Calculations on calcite-type indium(III) borate with r²SCAN yield a theoretical bandgap energy of 3.57 eV. In experiments on InBO3 (R-3c), the band gap is 5.4 eV (powder). With GGA-PBE, we obtain for MgNaSb (#129) (biaxially strained by -1.2% in the (001) plane) (remark: without LO-TO splitting) a maximum zone-center phonon frequency (no LO-TO splitting) of 279 1/cm.